## Cr3AsF12 [Im-3m, #229]
r²SCAN results
largest local magnetic moment (spin contribution): 2.870 μ_B

## CrFe3O6 [R3]
r²SCAN results
largest local magnetic moment (spin contribution): 4.042 μ_B

## cesium vanadium molybdenum oxide CsVMo2O8 [P-3m1, #164], applied [11-20]–[0001] shear of +3%
PBEsol results
largest local magnetic moment (spin contribution): 1.517 μ_B
elastic strain energy: 0.916 meV/atom
τ_shear: 0.541 GPa

## chromium niobium carbide Cr2Nb4C3 [P-3m1, #164], at the lattice parameters of Ta2Nb4C3
PBEsol results
largest local magnetic moment (spin contribution): 0.000 μ_B

## La2FeScO6 [P4/mmm], at 5 GPa
r²SCAN results
remark: doubtful
largest local magnetic moment (spin contribution): 3.064 μ_B

## MnGeO3 (manganese metagermanate) [R3c, #161], P = 2.5 GPa
PBEsol results
remark: not the ground state
largest local magnetic moment (spin contribution): 4.326 μ_B
experiment: MnGeO3 (orthopyroxene (enstatite type), Pbca) at ambient pressure: ordered moment = 4.27 μB (for Mn, 4.2 K, first Mn sublattice, neutron diffraction)

## zirconium vanadium oxide ZrV3O8 [P-4m2, #115]
PBE results
remark: doubtful
largest local magnetic moment (spin contribution): 1.107 μ_B

## magnesium nickel vanadium oxide MgNi3V4O12 [C2/m, #12]
r²SCAN results
largest local magnetic moment (spin contribution): 1.580 μ_B

## europium zinc silicide Eu6Zn23Si [Fm-3m, #225]
PBE+U results
largest local magnetic moment (spin contribution): 6.730 μ_B

## Li3CrAl2O6 [P21/c]
PBE+U results
largest local magnetic moment (spin contribution): 2.930 μ_B

## chromium niobium fluoride CrNbF6 [I4/mmm, #139], +4.5% (001) biaxial strain
PBE+U results
largest local magnetic moment (spin contribution): 3.628 μ_B
elastic strain energy: 42.57 meV/atom
average in-plane stress (tensile positive): 7.450 GPa

## RbFeInF6 [Imma]
r²SCAN results
largest local magnetic moment (spin contribution): 3.690 μ_B

## rubidium manganese oxide Rb2Mn6O7 [P42/mnm, #136]
r²SCAN results
largest local magnetic moment (spin contribution): 4.460 μ_B

## MnGeO4 [Cmmm, #65]
RPBE results
remark: not the ground state
largest local magnetic moment (spin contribution): 2.664 μ_B

## bismuth nickel oxide Bi2Ni4O9 [P21, #4]
PBE+U results
largest local magnetic moment (spin contribution): 2.010 μ_B

## cadmium manganese selenide CdMnSe2 [Pm, #6]
PBE0 results
largest local magnetic moment (spin contribution): 4.481 μ_B

## La2FeAlO6 [R-3], -1% biaxial strain in the (0001) plane
PBEsol results
largest local magnetic moment (spin contribution): 0.874 μ_B

## lanthanum yttrium manganese germanide La3YMn4Ge4 [P4mm, #99]
PBE results
largest local magnetic moment (spin contribution): 3.250 μ_B

## hafnium vanadium oxide HfVO4 [Cmmm, #65]
PBE+U results
largest local magnetic moment (spin contribution): 1.030 μ_B

## LiMnO2 (lithium manganese(III) oxide) [P-1, #2]
HSE06 results
largest local magnetic moment (spin contribution): 3.714 μ_B
experiment: LiMnO2 (Pmmn): ordered moment = 3.69 μB (for Mn, at 11 K, by neutron diffraction, on a powder)

## cesium manganese sulfide Cs2MnS2 [Ibam, #72]
PBEsol results
largest local magnetic moment (spin contribution): 4.014 μ_B

## barium iron zirconium oxide BaFe2ZrO6 [P4/mmm, #123]
HSE03 results
largest local magnetic moment (spin contribution): 4.235 μ_B

## Mn2K3O2F7 [C2/c, #15]
r²SCAN results
largest local magnetic moment (spin contribution): 2.580 μ_B

## ordered Mg0.5Zn3.5CoO5 [P3m1, #156]
r²SCAN results
largest local magnetic moment (spin contribution): 2.640 μ_B